Simulation summary

DFT-r2SCAN gives wurtzite beryllium telluride a bulk modulus B of 60 GPa. As measured, BeTe (zinc blende (B3), F-43m) has a bulk modulus of 66.8 GPa (powder, 300 K).
DFT (LDA) gives zinc-blende GaP (F-43m) a bulk modulus B of 90 GPa. As measured, GaP (F-43m) has a bulk modulus of 88.7 GPa.
DFT-PBE gives cubic barium titanate (Pm-3m) (at the lattice parameters of SrTiO3) a bulk modulus B of 218 GPa. Experiment gives unstrained BaTiO3 (cubic perovskite, Pm-3m) a bulk modulus of 200 GPa.
GFN1-xTB (tight binding) gives monoclinic SbGa3PAs3 (Pm) a bulk modulus B of 66 GPa.
DFT-r2SCAN gives Pt (Fm-3m) a bulk modulus B of 265 GPa. When Pt (Fm-3m) is measured, the bulk modulus is 278.3 GPa (300 K).
PET-OMat-S+D3(BJ) (machine-learned potential) gives orthorhombic PbSi3Ge4 (Amm2) a bulk modulus B of 57 GPa.
MACE-MPA-0 (machine-learned potential) predicts that Lu2TaNbO8 (C2) has a bulk modulus B of 159 GPa.
PET-OMAD-S (machine-learned potential) gives trigonal CdZn2S3 (P3m1) a bulk modulus B of 69 GPa.
SevenNet-0 (machine-learned potential) gives rhombohedral Sc2GaAlO6 (R3) (at the lattice parameters of Sc2InAlO6) a bulk modulus B of 111 GPa.
SevenNet-l3i5 (machine-learned potential) gives tetragonal PdCoNi6 (P4/mmm) a bulk modulus B of 221 GPa.
MACE-MPA-0 (machine-learned potential) gives tetragonal Be3CdO4 (I-42m) (at the lattice parameters of Be3ZnO4) a bulk modulus B of 243 GPa.
PET-OMat-S (machine-learned potential) gives monoclinic VFeTiO5 (Cm) a bulk modulus B of 164 GPa.
SevenNet-0+D3(BJ) (machine-learned potential) gives monoclinic Hf4N4SO (Cm) a bulk modulus B of 23 GPa.
PET-OMAD-S (machine-learned potential) gives tetragonal CuSr2CBr (P4/mmm) a bulk modulus B of 51 GPa.
DFT-PBEsol predicts that orthorhombic hafnium germanate (Cmmm) has a bulk modulus B of 228 GPa. When HfGeO4 (I41/a) is measured, the bulk modulus is 242 GPa (high-pressure angle-dispersive powder X-ray diffraction).
DFT-PBEsol predicts that tetragonal CdZnSe2 (P-4m2) has a bulk modulus B of 59 GPa.
DFT-PBE predicts that monoclinic In3Cu5O4 (C2/m) has a bulk modulus B of 47 GPa.
MACE-MPA-0 (machine-learned potential) predicts that cubic La3Al (Pm-3m) (at the lattice parameters of La3In) has a bulk modulus B of 31 GPa.
PET-OMAD-S (machine-learned potential) gives orthorhombic Sc7InN8 (Cmmm) a bulk modulus B of 197 GPa.
SevenNet-0 (machine-learned potential) predicts that ScGaTa2O8 (Imm2) has a bulk modulus B of 190 GPa.
DFT-PBEsol predicts that HfN (Fm-3m) (on the lattice of TiN) has a bulk modulus B of 637 GPa. In the lab, unstrained HfN (rock salt, Fm-3m) shows a bulk modulus of 306 GPa.
PET-OMat-S (machine-learned potential) predicts that orthorhombic ZrTa7Si8 (Amm2) has a bulk modulus B of 163 GPa.
MACE-MPA-0 (machine-learned potential) predicts that cubic KLaSn2O6 (Fm-3m) has a bulk modulus B of 144 GPa.
MACE-MPA-0 (machine-learned potential) predicts that TaNbP2 (Pmm2) has a bulk modulus B of 190 GPa.